* zinc germanium nitride (space group R3m), in the ZnSiN2 lattice: SevenNet-l3i5 (machine-learned potential) (remark: without LO-TO splitting) maximum zone-center phonon frequency (no LO-TO splitting) 830 cm⁻¹; vs observed: unstrained ZnGeN2 (Pna21): highest zone-centre phonon 785.9 cm⁻¹ (single crystal, polarized micro-Raman)
* AgCo2Ni (space group P4mm): WC (remark: doubtful: it includes the strain energy of another functional's geometry) ΔE_f 0.21 eV per atom
* SiSn (space group Fm-3m): CHGNet 0.3.0 (machine-learned potential) volume per atom 24.1 Å3/atom
* Pt3S4Se2 (space group P-3m1), in the Ge3S4Se2 lattice: rVV10 average nearest-neighbor distance 2.447 Å, ⟨d⟩ from the Pt site to its 6 NNs 2.458 Å
* alpha-germanium monotelluride (space group R3m), -1.5% biaxial strain in (11-20), no Poisson relaxation: SevenNet-0 (machine-learned potential) (remark: without LO-TO splitting) maximum zone-center phonon frequency (no LO-TO splitting) 120 cm⁻¹; vs observed: unstrained GeTe (rhombohedral, R3m): highest zone-centre phonon 122 cm⁻¹ (A1 mode, Raman)
* LaPbAlHfO6 (space group F-43m): LDA hole conductivity effective mass (directional harmonic mean) 0.846 m_e
* PbCd5S2Se4 (space group Cm), uniaxially strained by -1.5% along [010]: r2SCAN volume per atom 29.0 Å3/atom
* ordered Ga0.5Al0.5N (space group P3m1): PBE (remark: doubtful: it includes the strain energy of another functional's geometry) ΔE_f -0.92 eV per atom
* rutile hafnia, under biaxial strain of +2% in the (001) plane: HSE06@PBE calculated minimum direct energy gap 5.610 eV; vs observed: unstrained HfO2 (phase not stated): smallest direct gap 5.9 eV
* CaGeCO (space group P3m1): MACE-MPA-0 (machine-learned potential) (remark: without LO-TO splitting) maximum zone-center phonon frequency (no LO-TO splitting) 814 cm⁻¹
* Pb2OF2 (space group C2/m): r²SCAN+rVV10 volume per atom 19.5 Å3/atom; vs observed: Pb2OF2 (P42/nmc): volume 19.02 Å³/atom (diffraction)
* spinel Y2CdS4 (space group Fd-3m), P = 1 GPa: r²SCAN+D3(BJ)-ATM static relative permittivity 12.6
* NaCrSn2O6 (space group C2/c): PBE+U volume per atom 13.1 Å3/atom
* wurtzite gallium(III) arsenide (space group P63mc), under biaxial strain of +2% in the (10-10) plane: PBE strain energy 7.543 meV atom⁻¹, average in-plane stress (σ_xx + σ_yy)/2 (tensile > 0) 2.479 GPa
* BiCu2Sn (space group Pmmn): LDA D(E) averaged from about 0.2 eV below to about 0.2 eV above E_F 0.387 states/eV per atom
* Zn2V2Ta2O9 (space group P-3c1): r2SCAN maximum spin magnetic moment on a single atom 2.510 Bohr magnetons
* BiAs3Se2Te4 (space group Imm2): r2SCAN volume per atom 27.3 Å3/atom
* Li2HgGa2As (space group P3m1): PET-OMAD-S (machine-learned potential) lowest optical-branch frequency at the BZ center (negative for an imaginary mode) 56.80 cm⁻¹
* In2AlAs2Sb (space group P3m1), P = 1 GPa: LDA (remark: without LO-TO splitting) maximum zone-center phonon frequency (no LO-TO splitting) 317 cm⁻¹
* TiMoH (space group Cm): revPBE volume per atom 11.8 Å3/atom
* InScSe2 (space group I4/mcm): LDA calculated VBM–CBM gap 0.26 eV
* SbGaSeTe2 (space group R3m): PBEsol+D3(BJ) (remark: doubtful: it includes the strain energy of another functional's geometry) ΔE_f -0.20 eV per atom
* Zn3S2Se (space group C222): PBE volume per atom 19.2 Å3/atom
* La2CoAlO6 (space group P4/mmm), under biaxial strain of +1% in the (100) plane: PBE (remark: doubtful: the k-mesh, or the interpolation on it, may be too coarse) spin polarization near E_F -35.02 %, maximum spin magnetic moment on a single atom 0.210 Bohr magnetons
* TiSnS2Se2, two-dimensional crystal, in the HfSnS2Se2 lattice: LDA D(E) averaged from about 0.2 eV below to about 0.2 eV above E_F 0.195 states/eV per atom
* CuCrOS (space group Pm), +3.6% shear strain between [010] and [100]: PBEsol (remark: doubtful: the cell may not be fully relaxed) minimum first-shell coordination distance d_min of S 2.275 Å, longest S–neighbour distance in the first coordination sphere 2.673 Å
* CoPt (space group Pm-3m): PBE D(E) averaged from about 0.2 eV below to about 0.2 eV above E_F 1.680 states/eV per atom, spin polarization near E_F -88.39 %, maximum spin magnetic moment on a single atom 2.038 Bohr magnetons; vs observed: CoPt (CuAuI type, P4/mmm): ordered moment 1.6 μB (for Co, ordered)
* AuCdIn8 (space group C222): PBEsol volume per atom 25.1 Å3/atom
* TiPdAgSi (space group F-43m): PBEsol ΔE_f -0.34 eV per atom
* Si3C2Ge (space group Cmc21), at 16 GPa: PBEsol longest C–neighbour distance in the first coordination sphere 1.889 Å, relative change in volume ΔV/V_0 -8.969 %
* iron thiogallate, two-dimensional crystal, ε_biax = +0.75% in plane: PBEsol E_vac − E_F 4.31 eV
* Sr3Ti2ZrO9 (space group P4/mmm): revPBE+U CBM effective mass 0.74 m_e